First-principles data

Q: What does B3LYP give for cubic KOs$_2$O$_6$ in Fd-3m?
A: The lattice constant a is 10.159 Å.
Experimentally, it has a = 10.101 Å (cubic beta-pyrochlore, X-ray diffraction).

Task: estimate the PBE0 result for cubic elemental lead in Fm-3m.
Answer: lattice constant a 4.979 Å
Measurements on Pb (Fm-3m) find a = 4.951 Å (fcc, 298 K).